According to PBE+U, V₆Na₂O₁₃ in C2/m, no. 12 has a total magnetic moment per atom of 0.3 μ_B/atom. At the PBE level, Co₃YAs₃ in Ama2, no. 40 shows a total magnetic moment per atom of 0.0 μ_B/atom. At the r2SCAN level, ZrRu₂CaO₆ in R32, no. 155 (under an applied pressure of 5 GPa) shows a total magnetic moment per atom of 0.2 μ_B/atom. According to PBEsol, Fe₂KS₆ in Fd3̄m, no. 227 (under an applied pressure of 8 GPa) (remark: not the ground state) has a total magnetic moment per atom of 0.3 μ_B/atom. According to PBEsol, L10 FeNi in P4/mmm, no. 123 has a total magnetic moment per atom of 1.6 μ_B/atom. Experimentally, FeNi (alloy, Fm-3m) has a saturation moment per atom of 1.64 μB (magnetic induction). At the PBE level, α-MnO₂ (FM ordering) shows a total magnetic moment per atom of 1.0 μ_B/atom. According to r2SCAN, SnFeLa₂O₆ in Fm3̄m, no. 225 (under an applied pressure of 10 GPa) has a total magnetic moment per atom of 0.4 μ_B/atom. According to LDA, MnCs₂Te₂ in Ibam, no. 72 (-1.5% [010] uniaxial strain) has a total magnetic moment per atom of 1.0 μ_B/atom. According to TPSS, Ti₃BaO₆ in P4/mmm, no. 123 has a total magnetic moment per atom of 0.2 μ_B/atom. According to PBEsol, PdCo₃ in P3̄m1, no. 164 has a total magnetic moment per atom of 1.3 μ_B/atom. At the LDA level, α-MnSO₄ shows a total magnetic moment per atom of 0.8 μ_B/atom. At the PBE level, Zn₂EuGe₂ in P4/nmm, no. 129 ([110], [001] shear strain component = +1.5%) shows a total magnetic moment per atom of 1.4 μ_B/atom. Experiment gives unstrained Zn2EuGe2 (I4/mmm) a saturation moment per atom of 1.32 μB (powder, in a saturating field, 2 K, magnetization at 5.5 T).